{"compound": "ZrTi₅N₆", "space_group": "C2/m, #12", "system": "(001)-plane biaxial strain: -2%", "method": "DFT-PBE", "volume [Å³/atom]": 9.8}
{"compound": "L12 Pt₃Mn", "method": "DFT-PBEsol", "density of states within about 0.2 eV of the Fermi level [states/eV per atom]": 0.816, "spin polarisation near the Fermi level [%]": 29.72, "largest spin moment on one atom [μB]": 3.698, "lab value": "ordered moment 3.6 μB (Cu3Au type, for Mn, 77 K, atomically ordered)"}
{"compound": "α-silicon nitride", "space_group": "P31c, #159", "system": "(0001)-plane biaxial strain: -0.8%", "method": "DFT-PBE", "theoretical band gap [eV]": 4.76, "lab value": "unstrained Si3N4 (P31c): optical gap 5.6 eV (powder, diffuse reflectance edge)"}
{"compound": "ordered Mg₀.₆₂₅Cd₀.₃₇₅S", "space_group": "P222, #16", "method": "PET-MAD-S 1.6 (machine-learned potential)", "formation energy [eV/atom]": -1.36}
{"compound": "LaScB₂S₆", "space_group": "R3̄, #148", "method": "hybrid DFT (HSE06)", "theoretical band gap [eV]": 3.02}
{"compound": "SrPbZrTiO₆", "space_group": "I4̄, #82", "method": "DFT (LDA)", "formation energy [eV/atom]": -3.20}
{"compound": "CdAs2", "space_group": "I4122", "system": "+1% biaxial strain in the (001) plane", "method": "DFT-PBEsol", "lowest optical phonon at the zone centre (negative if imaginary) [cm⁻¹]": 47.71}
{"compound": "Pb₄HgS₄Se", "space_group": "Cm, #8", "method": "DFT-PBE", "mean electron effective mass [m_e]": 0.23}
{"compound": "Y2TaPO8", "space_group": "Cm", "method": "DFT (r2SCAN)", "remark": "doubtful: it includes the strain energy of another functional's geometry", "formation energy [eV/atom]": -3.11}
{"compound": "Ca₃Mn₂O₈", "space_group": "R3̄m, #166", "method": "DFT (r2SCAN)", "mean electron effective mass [m_e]": 1.61}
{"compound": "ordered AlSb₀.₂₅As₀.₇₅", "space_group": "P3m1, #156", "method": "DFT (r2SCAN)", "volume [Å³/atom]": 24.5}
{"compound": "3R-molybdenum diselenide", "method": "DFT (r2SCAN)", "theoretical band gap [eV]": 0.85, "lab value": "MoSe2 (R3m): optical gap 1.54 eV (nanostructure, 1 layer, photoluminescence)"}